Simulation summary

AlBP2 (space group R3m, rhombohedral) was studied in PBE0@PBE, where its computed smallest direct gap equals 2.943 eV. half-Heusler TiCoSb (at 2 GPa) was studied in rev-vdW-DF2 (remark: doubtful), where its hole mass (harmonic mean over directions) equals 0.776 m_e. In the lab, TiCoSb (half-Heusler C1b, F-43m) at ambient pressure shows a hole mass of 0.59 m_e (single crystal, light holes, ARPES). Within LAK, SrPbRu2O6 (space group P4/mmm, tetragonal) is found to have a volume of 12.8 Å³/atom. Within r2SCAN, HfCo2PdSi4 (space group Pm, monoclinic) (-0.75% biaxial strain in the (010) plane) is found to have a density of states within about 0.2 eV of the Fermi level of 0.406 states/eV per atom, an energy relative to the unstrained cell of 1.290 meV/atom and a mean in-plane stress, positive in tension of -1.902 GPa. Within PBEsol, CuSn4 (space group Ccce, orthorhombic) (+3% biaxial strain in the (010) plane, other dimensions held) is found to have a computed band gap of 0.00 eV. Within PBEsol, SiO2 (space group C2/c, monoclinic) is found to have a volume of 15.1 Å³/atom. Experimentally, SiO2 (C2/c) has a volume of 17.22 Å³/atom (diffraction). V2Ni (space group Fm-3m, cubic) (at 3 GPa) was studied in MEAM (force field), where its lowest optical phonon at the zone centre (negative if imaginary) equals 214.9 cm⁻¹. Within SevenNet-l3i5 (machine-learned potential), ordered YGa0.5Al0.5O3 (space group P-6m2, hexagonal) is found to have a lowest optical phonon at the zone centre (negative if imaginary) of 104.6 cm⁻¹. Within LDA, Co2B (space group I4/mcm, tetragonal) is found to have a net moment of 0.51 μB/atom. Measurements on it find a saturation moment per atom of 0.507 μB (Al2Cu type, bulk magnetic measurements). ordered Hf0.25Ti0.25Zr0.5O2 (space group C222, orthorhombic) was studied in PBE, where its mean electron mass equals 0.92 m_e. ZrN (space group P63/mmc) (+1.5% biaxial strain in the (10-10) plane) was studied in PBE (remark: doubtful), where its mean Fermi velocity equals 4.495 10⁵ m/s. Within PBE, Hf3ZrTi2N6 (space group Pm, monoclinic) (+0.75% biaxial strain in the (001) plane) is found to have a longest distance from Ti to its first shell of neighbours of 2.275 Å and a strain normal to the (001) plane of -0.586 %. CoNiCu (space group P3m1, trigonal) was studied in PBEsol, where its net moment equals 0.69 μB/atom. ordered W0.5Mo0.5S1.75Te0.25 (space group P3m1, trigonal) (+1.5% biaxial strain in the (0001) plane) was studied in rev-vdW-DF2, where its computed band gap equals 0.00 eV. CdSnP2 chalcopyrite was studied in PBEsol (remark: without LO-TO splitting), where its top optical phonon equals 339 cm-1. Within PBEsol, ordered Sc0.375In0.25Al0.375N (space group C2/m, monoclinic) (+1.12% shear strain between [100] and [010]) is found to have an energy relative to the unstrained cell of 0.701 meV/atom and a shear stress of 1.902 GPa.